monoclinic GaCl₃ in C2/m, no. 12 by PBE+D3(BJ) -> theoretical density 3.138 g/cm^3, average nearest-neighbor distance 2.384 angstrom, cell length a 6.052 angstrom, b 10.47 angstrom, cell length c 6.199 angstrom, conventional unit cell angle β 108.5 ° [experiment: GaCl3 (triclinic, P-1): density 2.47 g/cm³]
CsZnBAsPO8 in P1 by LDA -> theoretical density 4.006 g/cm^3, average nearest-neighbor distance 1.677 angstrom, cell length a 7.499 angstrom, b 7.772 angstrom, cell length c 7.968 angstrom, average distance between P and its 4 nearest neighbours 1.541 angstrom
tetragonal MgGeAs₂ in I4̄2d, no. 122 by GGA-PBE -> theoretical density 4.011 g/cm^3, average nearest-neighbor distance 2.514 angstrom, cell length a 6.020 angstrom, cell length c 11.28 angstrom, average distance between Mg and its 4 nearest neighbours 2.637 angstrom
tetragonal HfTiV₂Zn₁₂ in I4/mmm, no. 139 by GGA-PBE -> theoretical density 7.793 g/cm^3, average nearest-neighbor distance 2.714 angstrom, cell length a 5.523 angstrom, cell length c 15.54 angstrom, average distance between Ti and its 12 nearest neighbours 2.781 angstrom, average distance between Hf and its 12 nearest neighbours 2.809 angstrom
orthorhombic ordered Zr₀.₅Ti₀.₅W₆ in Cmmm, no. 65 by r²SCAN -> theoretical density 17.05 g/cm^3, average nearest-neighbor distance 2.732 angstrom, cell length a 4.530 angstrom, b 31.74 angstrom, cell length c 3.177 angstrom, average distance between Ti and its 8 nearest neighbours 2.809 angstrom
monoclinic ZrCl₄ in P2/c, no. 13 by PBE+D3(BJ) -> theoretical density 2.841 g/cm^3, b 7.373 angstrom, cell length c 6.194 angstrom, conventional unit cell angle β 108.7 °, average distance between Zr and its 6 nearest neighbours 2.497 angstrom [experiment: density 2.803 g/cm³ (monoclinic, 288 K), a = 6.361, b = 7.407, c = 6.256 Å (X-ray diffraction, on the paper's own axes)]
monoclinic Ga₂AlInO₆ in Cm, no. 8 by GGA-PBE -> theoretical density 5.399 g/cm^3, average nearest-neighbor distance 1.875 angstrom, cell length a 12.71 angstrom, b 3.147 angstrom, cell length c 5.939 angstrom, conventional unit cell angle β 102.4 °
monoclinic Mg₃ZnGe₄O₁₂ in C2, no. 5 by GGA-PBE -> theoretical density 4.537 g/cm^3, average nearest-neighbor distance 1.822 angstrom, cell length a 9.747 angstrom, b 9.079 angstrom, cell length c 5.232 angstrom, conventional unit cell angle β 101.0 °
hexagonal NbVN₂ in P6̄, no. 174 by GGA-PBEsol -> theoretical density 6.927 g/cm^3, average nearest-neighbor distance 1.967 angstrom, cell length a 5.037 angstrom, cell length c 5.624 angstrom, average distance between Nb and its 6 nearest neighbours 2.131 angstrom
trigonal ordered CdTe₀.₁₂₅Se₀.₈₇₅ in P3m1, no. 156 by GGA-PBE -> theoretical density 5.372 g/cm^3, average nearest-neighbor distance 2.694 angstrom, cell length a 8.839 angstrom, cell length c 7.216 angstrom, average distance between Te and its 4 nearest neighbours 2.826 angstrom, average distance between Se and its 4 nearest neighbours 2.690 angstrom
ICl3F12 in Cm by rev-vdW-DF2 -> theoretical density 3.108 g/cm^3, average nearest-neighbor distance 1.788 angstrom, cell length a 14.40 angstrom, b 5.294 angstrom, cell length c 7.383 angstrom, conventional unit cell angle β 118.9 °
orthorhombic Ga₂Al₂AsP₃ in Fmm2, no. 42 by GGA-PBEsol -> theoretical density 3.591 g/cm^3, average nearest-neighbor distance 2.372 angstrom, cell length a 7.790 angstrom, b 7.793 angstrom, cell length c 11.01 angstrom, average distance between P and its 4 nearest neighbours 2.368 angstrom
orthorhombic MgCd₂ZnO₄ in Pmmm, no. 47 by r²SCAN -> theoretical density 6.794 g/cm^3, average nearest-neighbor distance 2.255 angstrom, cell length a 3.202 angstrom, b 4.520 angstrom, cell length c 6.391 angstrom, average distance between Mg and its 6 nearest neighbours 2.251 angstrom
Ti5NiPd2Si8 in Pm by GGA-PBEsol -> theoretical density 5.406 g/cm^3, average nearest-neighbor distance 2.448 angstrom, cell length a 6.279 angstrom, b 3.715 angstrom, cell length c 9.722 angstrom, conventional unit cell angle β 95.04 °
tetragonal TaNbP₂O₁₀ in P4mm, no. 99 by GGA-PBE -> theoretical density 4.725 g/cm^3, average nearest-neighbor distance 1.611 angstrom, cell length a 6.501 angstrom, cell length c 4.123 angstrom, average distance between each Nb atom and its closest neighbour 1.765 angstrom, average distance between each Ta atom and its closest neighbour 1.804 angstrom
monoclinic Bi₄Sb₄S₆Te₃Se₃ in Pm, no. 6 by PBE+D3(BJ) -> theoretical density 6.508 g/cm^3, average nearest-neighbor distance 2.802 angstrom, cell length a 7.043 angstrom, b 4.076 angstrom, cell length c 19.13 angstrom, conventional unit cell angle β 97.11 °
trigonal S in P3₂21, no. 154 by PBE+D3(BJ) -> theoretical density 2.234 g/cm^3, average nearest-neighbor distance 2.085 angstrom, average distance between S and its 2 nearest neighbours 2.085 angstrom [experiment: S (octahedral (orthorhombic), Fddd): density 2.07 g/cm³ (273 K)]
cubic In₄PN₃ in P4̄3m, no. 215 by GGA-PBE -> theoretical density 6.012 g/cm^3, average nearest-neighbor distance 2.262 angstrom, cell length a 5.278 angstrom, average distance between P and its 4 nearest neighbours 2.459 angstrom, average distance between N and its 4 nearest neighbours 2.234 angstrom
orthorhombic Al₃InPAs₃ in Amm2, no. 38 by GGA-PBEsol -> theoretical density 3.992 g/cm^3, average nearest-neighbor distance 2.434 angstrom, cell length a 4.057 angstrom, b 8.089 angstrom, cell length c 11.45 angstrom, average distance between In and its 4 nearest neighbours 2.564 angstrom
Al2SnO5 in Cmcm by GGA-PBEsol -> theoretical density 4.757 g/cm^3, average nearest-neighbor distance 1.885 angstrom, cell length a 3.651 angstrom, b 9.611 angstrom, cell length c 10.05 angstrom, average distance between Sn and its 6 nearest neighbours 2.067 angstrom
Mg8TeS3Se4 in R-3m by GGA-PBEsol -> theoretical density 3.836 g/cm^3, average nearest-neighbor distance 2.681 angstrom, cell length a 7.660 angstrom, cell length c 18.76 angstrom, average distance between S and its 6 nearest neighbours 2.672 angstrom, average distance between Te and its 6 nearest neighbours 2.769 angstrom
monoclinic Ta₅NbS₄O₄ in Pm, no. 6 by GGA-PBE -> theoretical density 8.341 g/cm^3, average nearest-neighbor distance 2.252 angstrom, cell length a 8.975 angstrom, b 3.139 angstrom, cell length c 9.143 angstrom, conventional unit cell angle β 113.1 °
monoclinic TiZrSn₂S₈ in C2/m, no. 12 by GGA-PBEsol -> theoretical density 3.944 g/cm^3, average nearest-neighbor distance 2.485 angstrom, cell length a 12.34 angstrom, b 7.296 angstrom, cell length c 7.071 angstrom, conventional unit cell angle β 123.1 °
PdAu in Pm-3m by GGA-PBE -> theoretical density 15.11 g/cm^3, average nearest-neighbor distance 2.787 angstrom, average distance between Au and its 8 nearest neighbours 2.787 angstrom, average distance between Pd and its 8 nearest neighbours 2.787 angstrom
cubic AlAg₃ in Pm3̄m, no. 221 by GGA-PBE -> theoretical density 8.493 g/cm^3, average nearest-neighbor distance 2.894 angstrom, cell length a 4.093 angstrom, average distance between Al and its 12 nearest neighbours 2.894 angstrom, average distance between Ag and its 12 nearest neighbours 2.894 angstrom [experiment: AlAg3 (Mn type (cP20), P4332): density 8.7 g/cm³]
monoclinic Al₇InP₆As₂ in C2, no. 5 by GGA-PBE -> theoretical density 3.001 g/cm^3, average nearest-neighbor distance 2.410 angstrom, cell length a 23.13 angstrom, b 5.615 angstrom, cell length c 5.616 angstrom, conventional unit cell angle β 104.0 °
monoclinic Sb₂O₃ in P2₁/c, no. 14 by PBE+D3(BJ) -> theoretical density 5.603 g/cm^3, average nearest-neighbor distance 2.008 angstrom, cell length a 4.222 angstrom, b 14.40 angstrom, cell length c 7.036 angstrom, conventional unit cell angle β 126.1 ° [experiment: Sb2O3 (valentinite, Pccn): density 5.67 g/cm³ (listed as specific gravity)]
orthorhombic SbTaO₄ in Pnna, no. 52 by GGA-PBE -> theoretical density 7.181 g/cm^3, average nearest-neighbor distance 1.974 angstrom, cell length a 5.632 angstrom, b 11.99 angstrom, cell length c 5.023 angstrom, average distance between Sb and its 2 nearest neighbours 2.049 angstrom [experiment: a = 4.916, b = 11.78, c = 5.542 Å (diffraction, on the paper's own axes); SbTaO4 (stibiotantalite, Pna21): density 7.46 g/cm³]
orthorhombic ordered GaTe₀.₅S₀.₅ in Pmn2₁, no. 31 by GGA-PBE -> theoretical density 4.329 g/cm^3, average nearest-neighbor distance 2.434 angstrom, cell length a 3.987 angstrom, b 6.191 angstrom, cell length c 9.297 angstrom, average distance between Te and its 3 nearest neighbours 2.671 angstrom
spinel CdAl₂O₄ by GGA-PBEsol -> theoretical density 5.170 g/cm^3, average nearest-neighbor distance 1.970 angstrom, cell length a 8.396 angstrom, average distance between Cd and its 4 nearest neighbours 2.104 angstrom
rhombohedral Ti₃AlO₆ in R3, no. 146 by GGA-PBEsol -> theoretical density 4.504 g/cm^3, average nearest-neighbor distance 1.937 angstrom, cell length a 4.991 angstrom, cell length c 13.66 angstrom, average distance between Al and its 6 nearest neighbours 1.919 angstrom, average distance between Ti and its 6 nearest neighbours 2.035 angstrom
rhombohedral MgZnSn₂O₆ in R3, no. 146 by GGA-PBE -> theoretical density 5.955 g/cm^3, average nearest-neighbor distance 2.047 angstrom, cell length a 5.328 angstrom, cell length c 14.40 angstrom, average distance between Zn and its 3 nearest neighbours 2.022 angstrom, average distance between Mg and its 3 nearest neighbours 2.080 angstrom